First-principles data

crystal; symmetry; case; functional; remark; result; measured
Pr2TaNbO8; C2; -; HSE06; 4f moments left out; net magnetic moment μ 0.0 Bohr magnetons per atom; -
SrSmFeO4; Aem2; -; r2SCAN+U; -; E_form -2.9 eV atom⁻¹; -
ReRuOsB6; Ama2; -; HSE06; -; E_form -0.4 eV atom⁻¹; -
Fe2Al3Te2; P2/m; -; r2SCAN; -; E_form -0.3 eV atom⁻¹; -
Ag2MgO4; I4_1/a; -; r2SCAN with independent particles and HSE06's gap; -; "spread of the absorption onset energy E_onset between polarisations 0.05 eV; ion-clamped dielectric constant within the independent-particle approximation (IPA) 7.82; theoretical maximum solar cell efficiency for a film 500 nm thick 10.5 %; absorption coefficient at 589 nm 0.00 per μm"; -
Na11LiAl4F24; R-3; (2-1-13) surface; r2SCAN; -; surface energy per unit area 0.6 J/m²; -
GeSi2O6; P3_2; -; HSE06; -; theoretical direct band gap 6.57 eV; -
ZnSi2PN5; P2_1; (20-1) slab; r2SCAN; -; surface energy per unit area 1.6 J/m²; -
LuCoH3; Cmcm; -; r2SCAN; -; net magnetic moment μ 0.0 Bohr magnetons per atom; -
YTiO3; P-1; -; r2SCAN+U; -; mean atomic volume 13 Å³ per atom; YTiO3 (Pnma): volume 11.55 Å³/atom (293 K, diffraction)
CdInGaGeN4; Pc; -; r2SCANh; -; mean atomic volume 13 Å³ per atom; -
Au4SiSe4; I-42m; -; the RPA on the rivals' mixture (on r2SCAN's orbitals); -; RPA energy relative to competing phases 55 meV atom⁻¹; -
CoTiTa2O8; Cmmm; -; r2SCAN+U; -; E_form -2.9 eV atom⁻¹; -
AuSiAs; R3m; -; r2SCAN; -; E_form -0.1 eV atom⁻¹; -
CsScHf7O16; P1; temperature: 300; r2SCAN; -; "lattice thermal conductivity along the most conductive direction at 300 K (BTE, r2SCAN) 9.53 W/m-K; directionally averaged lattice thermal conductivity κl at 300 K for a monoisotopic composition (Peierls–Boltzmann equation, r2SCAN) 5.51 W/m-K; proportion of heat-carrying phonon scattering due to four-phonon interactions in an r2SCAN BTE calculation at 300 K 5.7 %; phonon mean-free-path at a normalised accumulated thermal conductivity of 0.5 at 300 K (Peierls–Boltzmann equation, r²SCAN) 49.8 nm; κL along a at 300 K (BTE, r2SCAN) 3.69 W/m-K; b-axis lattice thermal conductivity at 300 K from the Boltzmann transport equation with r2SCAN 9.53 W/m-K"; -
ZrAuIn; F-43m; temperature: 300; r2SCAN; -; phonon thermal conductivity along the c axis at 300 K from r2SCAN Boltzmann transport calculations 12.73 W/m-K; -
spinel CdAl2S4; Fd-3m; -; r2SCAN; -; mean atomic volume 20 Å³ per atom; CdAl2S4 (I-4): volume 22.82 Å³/atom (diffraction)
BaCd2Sb2; P-3m1; -; r2SCAN; -; "κL along a at 300 K (BTE, r2SCAN) 2.96 W/m-K; b-axis lattice thermal conductivity at 300 K from the Boltzmann transport equation with r2SCAN 2.96 W/m-K; phonon thermal conductivity along the c axis at 300 K from r2SCAN Boltzmann transport calculations 1.70 W/m-K; phonon mean-free-path at a normalised accumulated thermal conductivity of 0.5 at 300 K (Peierls–Boltzmann equation, r²SCAN) 47.4 nm; directionally averaged lattice thermal conductivity κl at 300 K for a monoisotopic composition (Peierls–Boltzmann equation, r2SCAN) 2.55 W/m-K; proportion of heat-carrying phonon scattering due to four-phonon interactions in an r2SCAN BTE calculation at 300 K 10.9 %"; -
Co2(TeO3)Cl2; P21/m; -; Boltzmann equation in r2SCAN+U+rVV10; without scattering by spins; "κ_lat along the lowest-conductivity axis (T = 300 K, BTE, r²SCAN+U) 1.33 W/m-K; κL,max/κL,min (300 K, r2SCAN+U+vdW) 2.7; r2SCAN+U BTE lattice thermal conductivity κ_lat at 300 K, averaged over x, y and z 2.76 W/m-K"; -
wurtzite LiF; P6_3mc; -; DD-r2SCANH; -; lowest direct band-to-band transition energy minus band gap in DD-r2SCANH 0.00 eV; -
Mg2AsI5Br2; P-1; -; HSE06; -; theoretical band gap Eg 3.2 eV; -
LiTl2CrF6; Fm-3m; -; HSE06; -; theoretical direct band gap 4.49 eV; -
Mg2Al3O6; I-43m; gap: G0W0; the Bethe-Salpeter equation (on r2SCAN's bands); -; "BSE binding energy of the lowest singlet exciton 0.739 eV; energy of the first bright exciton relative to the lowest singlet 0.000 meV; energy spacing from the lowest singlet exciton (S1) to the first nondark one 0.000 meV; total oscillator strength per unit volume of the lowest-energy bright exciton 6.81 per nm³; oscillator strength of the first bright exciton along its strongest polarization direction 6.8 per nm³; exciton singlet–triplet splitting 1219.9 meV"; -
Tl3ReO6; P-1; (100) slab; r2SCAN; -; surface energy per unit area 0.1 J/m²; -